Calculated properties

r²SCAN+rVV10 gives SrTeSe2 (space group Pm) an absorption of a small sphere in water (400 to 700 nm) of 25 μm²/μm³ and an absorption of a small sphere in water (700 to 1350 nm) of 7.0 μm²/μm³.
DFT-r2SCAN predicts that TaY2C2 (space group C2/c) has a states at the Fermi level of 0.39 per eV per atom.
DFT-r2SCAN predicts that HfTi2Ir2In3 (space group Amm2) has a mean Bader charge (Hf) of 1.58 e, a mean Bader charge (Ti) of 1.43 e, a mean Bader charge (Ir) of -1.86 e and a mean Bader charge (In) of -0.24 e.
DFT-r2SCAN predicts that BaGaPO (space group P3m1) has a hole mass (in the ab plane) of 0.37 m_e and a hole mass (along c) of 2.5 m_e.
r²SCAN+rVV10 predicts that CuBa4 (space group Cmce) has a states at the Fermi level per eV per atom of its element (Ba 5d) of 0.79 and a states at the Fermi level per eV per atom of its element (Cu 3d) of 0.047.
DFT-r2SCAN gives FeTa4P (space group P4/mcc) a volume of 15.6 Å³ per atom.
r²SCAN+rVV10 predicts that BaPdSnBi (space group Cmcm) (remark: metallic, and in good metals electrons carry most of the heat) has a bulk over shear modulus of 2.48, a longitudinal sound speed of 3.27 km/s, a transverse sound speed of 1.68 km/s, a mean sound speed of 1.88 km/s, a Debye temperature of 182 K and a minimum lattice thermal conductivity of 0.39 W/(m K).
DFT-r2SCAN gives Y2CaF8 (space group Cm) an elastic constant (C44) of 31.2 GPa, an elastic constant (C55) of 35.5 GPa, an elastic constant (C66) of 22.3 GPa, an elastic constant (C15) of -8.0 GPa, an elastic constant (C25) of -1.3 GPa and an elastic constant (C35) of -5.6 GPa.
r²SCAN+rVV10 predicts that Ba3AlP3 (space group Pnma) has a volume of 29.8 Å³ per atom. In experiments on Ba3AlP3 (Cmce), the volume is 30.23 Å³/atom (200 K, diffraction).
DFT-r2SCAN predicts that Ga4Au3MgY2 (space group P-4m2) has an interband ε2 (0.5 eV) of 70, an interband ε2 (0.75 eV) of 35, an interband ε2 (1 eV) of 22, an interband ε2 (1.25 eV) of 17, an interband ε2 (1.5 eV) of 15 and an interband ε2 (2 eV) of 16.
DFT-r2SCAN predicts that SnCo2La2Si (space group P4mm) has a sizes of spin moments (with spin-orbit coupling, Co) of 1.46 μB and a net spin moment (with spin-orbit coupling) of 2.82 μB per formula unit.
r²SCAN+rVV10 shifted to the HSE06 gap predicts that ThTe3 (space group Cmcm) has a refractive index at 589 nm (along a) of 3.95, a refractive index at 589 nm (along b) of 3.20 and a refractive index at 589 nm (along c) of 3.32.
DFT-r2SCAN predicts that AlIrY (space group Pnma) has a volume of 19.1 Å³ per atom.
r²SCAN+rVV10 gives Ba6PS4 (space group Cmcm) a bulk modulus of 37 GPa.
DFT-r2SCAN predicts that Cu4AgSb (space group F-43m) has a field gradient Vzz (Cu) of -5.97 ×10²¹ V/m², a field gradient's asymmetry (Cu) of 0.00, a quadrupole coupling size (Cu) of 31.7 MHz, a highest NQR line (Cu) of 15.9 MHz, a field gradient Vzz (Ag) of 0.00 ×10²¹ V/m² and a field gradient Vzz (Sb) of 0.00 ×10²¹ V/m².
DFT-r2SCAN predicts that InAgTi4 (space group Cmmm) has a bulk modulus of 109 GPa.
DFT-r2SCAN predicts that La2Fe2Ge2C (space group C2/m) has a nearest neighbours (Fe–C) of 1.82 Å, a nearest neighbours (Fe–Ge) of 2.41 Å and a nearest neighbours (La–C) of 2.75 Å.
DFT-r2SCAN predicts that Au2Eu (space group Imma) has a magnetisation of 1.16 T and a spin polarisation at Fermi level of 37 %.
DFT-r2SCAN gives Sn3Sc5As (space group P63/mcm) a net moment of 0.00 μB per atom.
DFT-r2SCAN gives PtRhBa (space group Imma) a volume of 20.6 Å³ per atom.
DFT-r2SCAN predicts that MnScAsO (space group P4/nmm) has a mean electron mass of 2.40 electron masses.
r²SCAN+U predicts that TaFeRa2O6 (space group Fm-3m) has an energy of formation of -2.89 eV per atom.
r²SCAN+rVV10 predicts that UTl2Rb3S6 (space group C2/m) has an electrons per atom (filled shells, U 5f) of 2.7, a band centre from the Fermi level (filled shells, U 5f) of -1.31 eV, an electrons per atom (filled shells, S 3p) of 4.6 and a band centre from the Fermi level (filled shells, S 3p) of -1.89 eV.
DFT-r2SCAN gives ScNi5Si2 (space group Immm) an elastic constant (C44) of 62.3 GPa, an elastic constant (C55) of 128 GPa and an elastic constant (C66) of 89.4 GPa.
DFT-r2SCAN predicts that Sr2Ni5Zn12 (space group R-3m) has a field gradient Vzz (Sr) of 2.18 ×10²¹ V/m², a field gradient's asymmetry (Sr) of 0.00, a quadrupole coupling size (Sr) of 16.1 MHz and a highest NQR line (Sr) of 2.68 MHz.
DFT-r2SCAN gives Ti2W3As4 (space group Cm) a unscreened plasma energy of free electrons of 1.88 eV, a least unscreened plasma energy over polarisations of 1.74 eV, a lowest plasmon of 21.72 eV, a sunlight absorbed by an opaque piece of 47 %, a daylight through a 10 nm film of 25 % and a width of hyperbolic range of 0.00 eV.
DFT-r2SCAN predicts that Ga2IrMgSr2 (space group Ibam) has a mean Bader basin volume (Sr) of 23.1 Å³, a mean Bader basin volume (Mg) of 7.9 Å³, a mean Bader basin volume (Ir) of 27.1 Å³ and a mean Bader basin volume (Ga) of 34.9 Å³.
DFT-r2SCAN gives NiCoZr6 (space group I4/mmm) a field gradient Vzz (Co) of -3.57 ×10²¹ V/m², a field gradient's asymmetry (Co) of 0.00, a quadrupole coupling size (Co) of 36.3 MHz, a highest NQR line (Co) of 7.77 MHz, a field gradient Vzz (Ni) of 1.65 ×10²¹ V/m² and a field gradient's asymmetry (Ni) of 0.00.
r²SCAN+U+rVV10 predicts that TiK2CsBr6 (space group P1) has an energy of formation of -1.74 eV per atom.
DFT-r2SCAN gives PuLi2PN (space group I4/mcm) a volume of 14.9 Å³ per atom.
DFT-r2SCAN gives Ag3CuLa3 (space group Imm2) an elastic constant (C11) of 57.0 GPa, an elastic constant (C12) of 39.0 GPa, an elastic constant (C13) of 41.3 GPa, an elastic constant (C22) of 81.3 GPa, an elastic constant (C23) of 58.4 GPa and an elastic constant (C33) of 74.6 GPa.
r²SCAN+U predicts that Fe23O25 (space group P-1) has an energy of formation of -1.46 eV per atom.